Computed values

crystal & space group & theory & result & experiment \\
\hline
monoclinic Y$_2$MoO$_6$ & - & r²SCAN & electronic permittivity 4.37; lowest optical vibration at Γ 93 cm⁻¹; highest vibration at Γ, with the longitudinal shift 880 cm⁻¹ & - \\
Sm$_3$SbO$_7$ & Cmcm, no. 63 & r²SCAN & electronic permittivity 4.06; lowest optical vibration at Γ 31 cm⁻¹; highest vibration at Γ, with the longitudinal shift 757 cm⁻¹ & - \\
Hf$_3$SnO$_8$ & P1, no. 1 & r²SCAN & electronic permittivity 4.46; lowest optical vibration at Γ 103 cm⁻¹; highest vibration at Γ, with the longitudinal shift 781 cm⁻¹ & - \\
HfSnO$_4$ & P2/c, no. 13 & r²SCAN & electronic permittivity 4.23; lowest optical vibration at Γ 117 cm⁻¹; highest vibration at Γ, with the longitudinal shift 761 cm⁻¹ & - \\
ordered In$_{0.5}$Ga$_{0.5}$O & Pbca, no. 61 & r²SCAN & electronic permittivity 7.36; lowest optical vibration at Γ -29 cm⁻¹; highest vibration at Γ, with the longitudinal shift 805 cm⁻¹ & - \\
Ba$_2$CrNbO$_6$ & P6$_3$/mmc, no. 194 & PBEsol+U, on the structure from r2SCAN & electronic permittivity 5.82 & - \\
MgAl$_2$O$_4$ spinel & - & HSE & electronic permittivity 2.87; lowest optical vibration at Γ 267 cm⁻¹; highest vibration at Γ, with the longitudinal shift 860 cm⁻¹ & electronic permittivity = 2.77 (300 K, infrared reflectance) \\
Rb3As2Cl9 & Pnma & r²SCAN & electronic permittivity 3.81 & - \\
SbB$_{15}$Se$_{16}$ & Cm, no. 8 & r²SCAN & electronic permittivity 7.93 & - \\
Sr2P2O7 & P-1 & HSE & electronic permittivity 2.58; lowest optical vibration at Γ 42 cm⁻¹; highest vibration at Γ, with the longitudinal shift 1233 cm⁻¹ & - \\
Ca2Bi2O5 & P-1 & r²SCAN & electronic permittivity 4.44; lowest optical vibration at Γ 39 cm⁻¹; highest vibration at Γ, with the longitudinal shift 659 cm⁻¹ & - \\
Bi$_2$WO$_6$ & Aea2, no. 41 & HSE & electronic permittivity 5.17; lowest optical vibration at Γ 51 cm⁻¹; highest vibration at Γ, with the longitudinal shift 1007 cm⁻¹ & - \\
Bi6MoO12 & R-3 & r²SCAN & electronic permittivity 6.58; lowest optical vibration at Γ 57 cm⁻¹; highest vibration at Γ, with the longitudinal shift 771 cm⁻¹ & - \\
BaGeTeO$_6$ & P-6c2, no. 188 & r²SCAN & electronic permittivity 3.26; lowest optical vibration at Γ 55 cm⁻¹; highest vibration at Γ, with the longitudinal shift 734 cm⁻¹ & - \\
Hg2SiO4 & Pbcn & r²SCAN & electronic permittivity 3.79 & - \\
MgInF$_5$ & C2/c, no. 15 & r²SCAN & electronic permittivity 2.11; lowest optical vibration at Γ 53 cm⁻¹; highest vibration at Γ, with the longitudinal shift 680 cm⁻¹ & - \\
SrV$_2$O$_6$ & Pnma, no. 62 & HSE & electronic permittivity 3.86; lowest optical vibration at Γ 61 cm⁻¹; highest vibration at Γ, with the longitudinal shift 1108 cm⁻¹ & - \\
La2MgGeO6 & R-3 & HSE & electronic permittivity 4.11; lowest optical vibration at Γ 39 cm⁻¹; highest vibration at Γ, with the longitudinal shift 732 cm⁻¹ & - \\
monoclinic SrAl$_2$O$_4$ & - & r²SCAN & electronic permittivity 2.75; lowest optical vibration at Γ 71 cm⁻¹; highest vibration at Γ, with the longitudinal shift 938 cm⁻¹ & - \\
ε-Ag$_2$V$_4$O$_{11}$ & - & r²SCAN & electronic permittivity 6.47; lowest optical vibration at Γ 47 cm⁻¹; highest vibration at Γ, with the longitudinal shift 1016 cm⁻¹ & - \\
clinopyroxene MgGeO$_3$ & - & r²SCAN & electronic permittivity 3.17; lowest optical vibration at Γ 120 cm⁻¹; highest vibration at Γ, with the longitudinal shift 900 cm⁻¹ & - \\
ordered Zr$_{0.5}$Ti$_{0.5}$O$_2$ & P2$_1$2$_1$2, no. 18 & r²SCAN & electronic permittivity 5.65; lowest optical vibration at Γ 103 cm⁻¹; highest vibration at Γ, with the longitudinal shift 806 cm⁻¹ & - \\
BaNb2O6 & C2221 & HSE & electronic permittivity 4.44; lowest optical vibration at Γ 37 cm⁻¹; highest vibration at Γ, with the longitudinal shift 932 cm⁻¹ & - \\
Sc$_2$O$_3$ & R-3c, no. 167 & r²SCAN & electronic permittivity 4.39; lowest optical vibration at Γ 209 cm⁻¹; highest vibration at Γ, with the longitudinal shift 729 cm⁻¹ & Sc2O3 (Ia-3): electronic permittivity = 4 (from n squared) \\
BaAu2O4 & I41/a & r²SCAN & electronic permittivity 5.84; lowest optical vibration at Γ 88 cm⁻¹; highest vibration at Γ, with the longitudinal shift 669 cm⁻¹ & - \\
Cd$_3$SiO$_5$ & P4/nmm, no. 129 & r²SCAN & electronic permittivity 4.03; lowest optical vibration at Γ 44 cm⁻¹; highest vibration at Γ, with the longitudinal shift 1012 cm⁻¹ & - \\
fergusonite LuNbO$_4$ & - & HSE & electronic permittivity 4.30; lowest optical vibration at Γ 111 cm⁻¹; highest vibration at Γ, with the longitudinal shift 862 cm⁻¹ & - \\
Pb$_4$Hf$_3$TeO$_{13}$ & R3m, no. 160 & r²SCAN & electronic permittivity 5.17; lowest optical vibration at Γ -48 cm⁻¹; highest vibration at Γ, with the longitudinal shift 806 cm⁻¹ & - \\
BaZnO$_2$ & P3$_1$21, no. 152 & r²SCAN & electronic permittivity 3.87; lowest optical vibration at Γ 76 cm⁻¹; highest vibration at Γ, with the longitudinal shift 629 cm⁻¹ & - \\
Ca2Fe7O11 & C2/m & HSE06, on the structure from r2SCAN & electronic permittivity 10.22 & - \\
Ta$_2$Mo$_2$O$_{11}$ & R-3m, no. 166 & r²SCAN & electronic permittivity 4.15 & - \\
Ca$_4$TbO(BO$_3$)$_3$ & Cm, no. 8 & r²SCAN & electronic permittivity 3.03; lowest optical vibration at Γ 48 cm⁻¹; highest vibration at Γ, with the longitudinal shift 1367 cm⁻¹ & - \\